DFT results

Sr2MgPb2O7 in P-421m by r2SCAN => formation energy -1.97 eV per atom
Fe in Fm-3m, cubic by SCAN (remark: doubtful) => volume 9.9 Å³ per atom; vs expt.: volume 11.58 Å³/atom (diffraction)
Ga2OTeI2 in Pmm2, orthorhombic by HSE06 => calculated band gap 0.00 eV
Fe2Si3 in P-4c2, tetragonal by PBEsol => calculated band gap 0.20 eV